* InBi2AsTa4O16 (space group P1): r2SCAN (remark: doubtful) electron effective mass 2.50 m₀
* Al3 Co1 Cu3 Ni2 Zn3 (space group Cmm2): PBEsol bulk modulus K 152 GPa
* Hg2 Pb1 S1 Se1 Te1 (space group P2₁): WC electron effective mass 0.30 m₀
* Ag2 In2 S1 Se1 Te2 (space group C2): PBEsol bulk modulus K 47 GPa
* Nb2 Os3 Sn2 (space group R3m): MACE-MPA-0 (machine-learned potential) bulk modulus K 221 GPa
* Ba1 Ge2 Rh1 Sn1 (space group I4mm): MACE-MPA-0 (machine-learned potential) elastic modulus C44 30.84 GPa, Hill-averaged Poisson ratio 0.313, polycrystalline longitudinal elastic wave velocity v_l 3.966 km/s, aggregate shear-wave velocity V_S 2.070 km/s, Debye temperature Θ_D from the average sound velocity 240.1 K
* O5 P1 Ta1 (space group P4/nmm): PBEsol minimum optical phonon frequency ω_min at the Γ point (imaginary modes negative) 36.80 1/cm, average electronic part of the relative permittivity 4.056, orientationally averaged refractive index in the long-wavelength limit 2.014, linear birefringence (e-ray index minus o-ray index) 0.063
* N5 Nb4 (space group I4/m), -0.8% (001) biaxial strain: r2SCAN minimum optical phonon frequency ω_min at the Γ point (imaginary modes negative) 138.5 1/cm
* Be1 Hg1 Mg2 Te4 (space group R3m): PBEsol minimum optical phonon frequency ω_min at the Γ point (imaginary modes negative) 20.32 1/cm
* SnNb2O6 (space group C2/c): r2SCAN+D3(BJ) theoretical E_g 1.9 eV [observed: optical gap 2.33 eV (roughly, with about 2.45 eV in most powders from a flux, at an unstated temperature, by diffuse reflectance)]
* Au9 Nb1 V2 (space group P3̄m1): PBEsol (remark: doubtful: the cell and its end members may not have kept one structure) mixing energy relative to VAu₃ and NbAu₃ in the Pm3̄m structure -4.583 meV per atom
* Te2 V1 (space group P6̄m2), same cell size and shape as MoTe₂: PBEsol+DMFT highest long-lived on-site d-electron moment in the paramagnetic (PM) phase 0.778 Bohr magnetons, maximum instantaneous local moment of a d shell 2.005 Bohr magnetons, QP mass enhancement 1.798